Computed values

| formula | space group | system | theory | remark | top optical phonon [cm-1] | expt. |
|---|---|---|---|---|---|---|
| MgHg7O8 | P3m1 | - | SevenNet-0 (machine-learned potential) | without LO-TO splitting | 509 | - |
| rock-salt ZrN | Fm-3m | - | DFT (r2SCAN) | without LO-TO splitting | 488 | - |
| Zn2STe | P3m1 | - | PET-OMat-S (machine-learned potential) | without LO-TO splitting | 273 | - |
| MgZnSe2 | P-4m2 | (100)-plane biaxial strain: +0.5% | PET-MAD-S 1.6 (machine-learned potential) | without LO-TO splitting | 306 | - |
| TaZn2 | Fd-3m | - | PET-MAD-S 1.6 (machine-learned potential) | without LO-TO splitting | 332 | - |
| Bi5As3 | R3m | - | PET-OMAD-S (machine-learned potential) | without LO-TO splitting | 147 | - |
| PbSnTe2 | R-3m | - | DFT (PBE) | without LO-TO splitting | 106 | Pb0.5Sn0.5Te (alloy, cubic rocksalt, Fm-3m): highest zone-centre phonon 29.04 cm⁻¹ (5 K, inelastic neutron scattering) |
| hexagonal H2CdO2 | - | -1.5% strain along the [0001] axis, no transverse cell relaxation | r2SCAN+D3(BJ)-ATM | without LO-TO splitting | 3779 | unstrained H2CdO2 (P-3m1): highest zone-centre phonon 3607 cm⁻¹ (powder, infrared absorption) |
| Cd4MnSe5 | R3m | - | MACE-MPA-0 (machine-learned potential) | without LO-TO splitting | 209 | - |
| Ni2CoPd | P4/mmm | - | EAM (force field) | without LO-TO splitting | 288 | - |
| 3R-MoSSe | R3m | -3% biaxial strain in the (0001) plane | GFN1-xTB (tight binding) | doubtful: it relaxed to a cell whose proportions differ from the given one's by over 8%; without LO-TO splitting | 376 | MoSSe (Janus 2H-type monolayer, P3m1): highest zone-centre phonon 444 cm⁻¹ (monolayer, 10 K, Raman) |
| NiPtCuAl | F-43m | - | PET-OMat-S (machine-learned potential) | without LO-TO splitting | 281 | - |
| L10 NiZn | P4/mmm | (001)-plane biaxial strain: +2% | DFT (PBEsol) | without LO-TO splitting | 276 | - |
| HfZrO4 (hafnium zirconate) | - | two-dimensional crystal | PET-MAD-S 1.6 (machine-learned potential) | without LO-TO splitting | 655 | - |
| Cd3Zn5S5Se3 | Cm | - | Stillinger-Weber (force field) | without LO-TO splitting | 440 | - |
| wurtzite mercury(II) selenide | - | - | DFT (PBEsol) | without LO-TO splitting | 176 | HgSe (F-43m): highest zone-centre phonon 132 cm⁻¹ (far-infrared reflectivity) |
| CdHgTe2 | P-4m2 | - | DFT (PBEsol) | without LO-TO splitting | 147 | - |
| Ir2NiCu | I4/mmm | - | MACE-MPA-0 (machine-learned potential) | without LO-TO splitting | 226 | - |
| MoTiS4 | Cmmm | - | PET-OMAD-S (machine-learned potential) | without LO-TO splitting | 434 | - |
| L10 PdZn | P4/mmm | +1.6% strain along the [001] axis, no transverse cell relaxation | DFT (PBE) | without LO-TO splitting | 188 | - |
| KCrO2 (potassium chromite) | R-3m | - | DFT (PBEsol) | not the ground state; without LO-TO splitting | 537 | - |
| Sr2HfSnO6 | I4/m | - | MACE-MPA-0 (machine-learned potential) | without LO-TO splitting | 744 | - |
| InAlO3 | R-3c | - | DFT (PBEsol) | without LO-TO splitting | 703 | - |
| Ni2AgGe | Fm-3m | - | MACE-MPA-0 (machine-learned potential) | without LO-TO splitting | 191 | - |
| Al3PAs2 | P3m1 | - | DFT (PBE) | without LO-TO splitting | 418 | - |
| hexagonal close-packed elemental ruthenium | - | under biaxial strain of +2% in the (0001) plane, other dimensions fixed | CHGNet 0.3.0 (machine-learned potential) | without LO-TO splitting | 127 | - |
| ZrNF (zirconium nitride fluoride) | F-43m | +1% strain along the [001] axis, no transverse cell relaxation | DFT (PBEsol) | without LO-TO splitting | 518 | - |
| BAs (boron monoarsenide) | P63/mmc | - | DFT (LDA) | without LO-TO splitting | 843 | BAs (zinc blende, F-43m): highest zone-centre phonon 698 cm⁻¹ (single crystal, 294 K, Raman spectroscopy) |
| Sn3Ge2Si | P3m1 | - | GFN1-xTB (tight binding) | without LO-TO splitting | 352 | - |
| Ba2YNi4O8 | Cmmm | - | MACE-MPA-0 (machine-learned potential) | without LO-TO splitting | 545 | - |
| CsKCa2Sb2 | Pmmm | - | DFT (LDA) | without LO-TO splitting | 192 | - |
| ZnTlScO4 | R3m | - | SevenNet-l3i5+D3(BJ) (machine-learned potential) | without LO-TO splitting | 582 | - |